Calculated properties

| crystal | symmetry | system | measured | method | remark | result |
|---|---|---|---|---|---|---|
| NbReS₄ | - | 2D sheet | - | DFT-r2SCAN | - | valence band maximum below the vacuum level 5.89 eV |
| CsCu2I3 | Cmcm | - | volume = 34.94 Å³/atom (diffraction) | DFT-PBEsol | - | volume per atom 34.7 Å3/atom |
| Ga₄Al₂P₅As | Cm | +2% biaxial strain parallel to (001), zero out-of-plane strain | - | DFT-PBE | - | effective mass of electrons 0.14 m_e |
| W₂Sn₂S₅Te₃ | P3m1 | +1% biaxial strain parallel to (0001), zero out-of-plane strain | - | r2SCAN+D3(BJ) | - | electronic density of states near the Fermi level (within about 0.4 eV) 0.222 states/eV per atom; E_strain 2.729 meV per atom; mean in-plane stress (negative in compression) 1.913 GPa |
| WSSe | P3̄m1 | uniaxial [112̄0] strain of -1.5% | - | PBE+D3(BJ) | - | mean lateral strain ε_lat 0.239 % |
| 4H-SiC | - | - | static permittivity = 9.7 (4H, 300 K) | DFT-PBE | - | low-frequency dielectric constant 10.5 |
| PdPt | P4/mmm | using the PdNi cell parameters | - | DFT-PBEsol | without LO-TO splitting | top zone-centre optical mode 313 cm-1 |
| Li₃FeN₂ | Ibam | uniaxial [010] strain of +0.5% | - | DFT-PBEsol | - | longest N bond length in the first coordination shell 2.144 Å; mean lateral strain ε_lat -0.035 % |
| Hf₅CuSn₃ | P6₃/mcm | ε_biax = +1% in the (0001) plane | - | DFT-PBEsol | - | volume per atom 20.2 Å3/atom |
| NaNbO2S | P4/mmm | at 10 GPa | - | optB88-vdW | doubtful | effective mass of electrons 0.24 m_e |
| Al₂InGaO₆ | P3̄m1 | uniaxial [0001] strain of +1.5% | - | DFT (LDA) | - | cell parameter a 3.127 Å; cell parameter along the c axis 11.91 Å; crystallographic density Dx 5.507 g/cc; average nearest-neighbour interatomic distance 1.908 Å; shortest center-to-vertex distance in the Ga coordination polyhedron 2.048 Å; longest Ga bond length in the first coordination shell 2.048 Å |
| HfIr2NiSi4 | Pm | +0.8% biaxial strain in the (010) plane | - | DFT-PBEsol | - | electronic density of states near the Fermi level (within about 0.2 eV) 0.520 states/eV per atom |
| LiNi₆P₄ | P6̄m2 | - | - | DFT-PBE | - | lowest zone-center optical phonon frequency (negative if imaginary) 121.5 cm-1 |
| Ba3Zr2Te7 | I4/mmm | - | - | DFT-PBE | - | electronic density of states near the Fermi level (within about 0.4 eV) 0.204 states/eV per atom |
| Ga₅P₄As | Imm2 | using the Al₅P₄As cell parameters | - | GFN1-xTB (tight binding) | - | bulk modulus B0 88 GPa |
| NaAgSe | P4/nmm | ε_biax = -1.5% in the (001) plane | - | DFT-r2SCAN | - | E_strain 2.167 meV per atom; mean in-plane stress (negative in compression) -1.199 GPa |
| ScTeCl | - | 2D sheet | - | DFT-HSE06 | - | calculated min. direct gap 3.110 eV |
| MnFe2Al | I4/mmm | - | - | DFT-HSE06 | - | calculated bandgap energy 0.25 eV |
| PbSi₅N₈ | F4̄3m | - | - | HSE06@PBE | - | calculated min. direct gap 3.678 eV |
| Au₄NCl | I4̄m2 | - | - | DFT-r2SCAN | - | electronic density of states near the Fermi level (within about 0.2 eV) 0.185 states/eV per atom |
| BaPbZr₂O₆ | Pmm2 | uniaxial [010] strain of +1%, laterally clamped | - | HSE06@PBE | - | calculated bandgap energy 4.89 eV |
| CdV₂O₆ | C2/m | - | - | PBEsol+U | doubtful | harmonic mean of the directional hole effective masses 3.772 m_e |
| full-Heusler Co₂VSi | - | - | a = 5.659 Å | DFT (LDA) | - | crystallographic density Dx 7.648 g/cc; average nearest-neighbour interatomic distance 2.403 Å; cell parameter a 5.551 Å; avg. NN distance at the V site (8 neighbors) 2.403 Å |
| SbGaN₂ | P3m1 | - | - | PBE+SOC | - | calculated bandgap energy 0.15 eV |
| Be2ZnF6 | C222 | - | - | DFT-r2SCAN | - | harmonic mean of the directional hole effective masses 3.817 m_e |
| Sn2SiGeSe8 | - | sheet, +1.2% biaxial strain in its plane | - | PW91 | - | valence band maximum below the vacuum level 5.91 eV |
| InBi | P4/mmm | - | - | DFT-PBEsol | - | crystallographic density Dx 9.393 g/cc; average nearest-neighbour interatomic distance 3.400 Å; cell parameter a 3.400 Å; cell parameter along the c axis 4.953 Å; avg. NN distance at the Bi site (14 neighbors) 3.630 Å |
| Sr₂ZrRuO₆ | P4/mmm | initialized in the P4/mmm phase | - | PW91 | - | N(EF) 0.437 states/eV per atom |
| Mn₅Ga₃Al₂ | C2/m | ↑↓↑↓ spin stacking of (010) planes | - | DFT-PBE | - | electronic density of states near the Fermi level (within about 0.4 eV) 0.750 states/eV per atom; highest spin moment of any atom 2.839 μ_B; total energy relative to the ferromagnetically initialized calculation 90.76 meV per Mn atom |
| α-GeTe | - | ε_biax = -0.8% in the (0001) plane | unstrained GeTe (Fm-3m): volume = 27.16 Å³/atom (diffraction) | PET-MAD-S 1.6 (machine-learned potential) | - | volume per atom 27.7 Å3/atom |
| HfGeN2 | P4/mmm | - | - | DFT-r2SCAN | - | lowest zone-center optical phonon frequency (negative if imaginary) -211.6 cm-1 |
| alpha-Sr₃P₂O₈ | - | - | - | DFT-PBEsol | - | effective mass of electrons 0.44 m_e |